Q: What does WC give for Ta2Nb2Si3Ge [Pm] (+1.5% equibiaxial strain in (001), other strain components zero)?
A: The theoretical E_gap is 0.00 eV.

Q: What does LDA give for WCu [Cmmm] (on the lattice of WAg)?
A: The theoretical E_gap is 0.00 eV.

Task: estimate the LDA (VWN) result for Cd2MgWO6 [I4/m].
Answer: theoretical E_gap 1.59 eV

Q: What does PBEsol give for CoNiSi4 [R-3m] (+1.5% uniaxial strain along [11-20])?
A: The theoretical E_gap is 0.00 eV.

Experiment gives unstrained CdS (sphalerite, F-43m) a band gap of 2.42 eV (298 K).
Q: What does GW (G0W0@PBE) give for CdS [F-43m] (on the lattice of CdSe)?
A: The theoretical E_gap is 1.36 eV.

Q: What does HSE06 give for cadmium zinc oxide (CdZnO2) [P3m1]?
A: The theoretical E_gap is 1.50 eV.

Q: What does r2SCAN give for In2Bi [P63/mmc]?
A: The theoretical E_gap is 0.00 eV.

Task: estimate the HSE06 result for LuNbO4 (lutetium orthoniobate) [P-4m2].
Answer: theoretical E_gap 3.05 eV

Task: estimate the PBEsol result for strontium zirconium titanium oxide (Sr3Zr2TiO9) [Cmmm] ([010]–[100] shear strain: +0.75%) (remark: doubtful: the cell may not be fully relaxed).
Answer: theoretical E_gap 2.55 eV

Q: What does r2SCAN give for indium gallium aluminum sulfide (InGa2AlS4) [P3m1]?
A: The theoretical E_gap is 1.30 eV.

Experimentally, InGaZnO4 (phase not stated) has a band gap of 3.4 eV.
Q: What does HSE06 give for InGaZnO4 (indium gallium zinc oxide) [R3m]?
A: The theoretical E_gap is 3.10 eV.

Q: What does LDA give for FeCo3PdNi3 intermetallic [P-4m2] (uniaxially strained by -1.2% along [001])?
A: The theoretical E_gap is 0.00 eV.

Task: estimate the GW (G0W0@PBE) result for RbGeBrI2 [Cm] (uniaxially strained by +3.6% along [001]).
Answer: theoretical E_gap 1.45 eV

When GaTe0.5Se0.5 (alloy, monoclinic, C2/m) is measured, the band gap is 1.8 eV (nanostructure, photoluminescence).
Task: estimate the PBEsol+D3 result for Ga2TeSe [R3m].
Answer: theoretical E_gap 0.24 eV

Q: What does HSE06@PBE give for Al3In2P3Sb2 [Cm]?
A: The theoretical E_gap is 1.64 eV.

Q: What does PBEsol+D3 give for Al4Se3S [P3m1] (on the lattice of Ga4Se3S)?
A: The theoretical E_gap is 0.94 eV.